{"formula": "wolframite nickel tungstate", "case": "under an applied pressure of 6 GPa", "xc": "GGA-PBEsol", "cell volume per atom [Å^3/atom]": 10.1, "measured": "NiWO4 (P2/c) at ambient pressure: volume 10.65 Å³/atom (diffraction)"}
{"formula": "tetragonal sodium lanthanum titanate", "sg": "P4/mmm", "xc": "r²SCAN", "cell volume per atom [Å^3/atom]": 11.7}
{"formula": "triclinic C₃₈H₄₀Cl₆N₆O₂S₂", "sg": "P1̄", "xc": "r2SCAN+D3(BJ)", "remark": "doubtful: the cell isn't fully relaxed", "cell volume per atom [Å^3/atom]": 10.6, "measured": "volume 11.05 Å³/atom (173 K, diffraction)"}
{"formula": "tetragonal K₅AuO₂Se", "sg": "P4/mmm", "xc": "MACE-MPA-0 (machine-learned potential)", "cell volume per atom [Å^3/atom]": 29.0}
{"formula": "Sb4Te3", "sg": "R-3m", "case": "-1.5% uniaxial strain along [11-20]", "xc": "LDA+SOC", "cell volume per atom [Å^3/atom]": 30.2}
{"formula": "TiOF2", "sg": "P4/mmm", "xc": "MS0", "cell volume per atom [Å^3/atom]": 14.1}
{"formula": "monoclinic BaAg₂GeSSe₃", "sg": "Cm", "case": "under uniaxial strain of -2.25% in the [100] direction", "xc": "GGA-PBEsol", "cell volume per atom [Å^3/atom]": 24.8}
{"formula": "tetragonal MoNi₂Ag", "sg": "P4/mmm", "xc": "r²SCAN", "cell volume per atom [Å^3/atom]": 13.4}
{"formula": "BaAuSn", "sg": "P63/mmc", "xc": "LDA", "cell volume per atom [Å^3/atom]": 29.8}
{"formula": "monoclinic Ba₂LaNbO₆", "sg": "C2/m", "xc": "HSE", "cell volume per atom [Å^3/atom]": 16.0, "measured": "volume 15.61 Å³/atom (300 K, diffraction)"}
{"formula": "rhombohedral CaAl₂ZrO₆", "sg": "R3", "xc": "MACE-MPA-0+D3(BJ) (machine-learned potential)", "cell volume per atom [Å^3/atom]": 10.2}
{"formula": "cubic perovskite CaNbO₃", "sg": "Pm3̄m", "xc": "r2SCAN+rVV10", "cell volume per atom [Å^3/atom]": 12.7}
{"formula": "rhombohedral Nb₆Pd₇", "sg": "R3̄m", "xc": "PET-OMat-S (machine-learned potential)", "cell volume per atom [Å^3/atom]": 16.7}
{"formula": "C6H12N3OP", "sg": "R3m", "case": "at 8 GPa", "xc": "HSE06+D3", "cell volume per atom [Å^3/atom]": 6.2, "measured": "C6H12N3OP (R3m) at ambient pressure: volume 7.89 Å³/atom (diffraction)"}
{"formula": "tetragonal ordered FeS₀.₂₅Te₀.₇₅", "sg": "P4mm", "xc": "r2SCAN+rVV10", "cell volume per atom [Å^3/atom]": 21.3}
{"formula": "monoclinic B₆N₅Sb", "sg": "Cm", "xc": "PET-OMAD-S (machine-learned potential)", "cell volume per atom [Å^3/atom]": 8.8}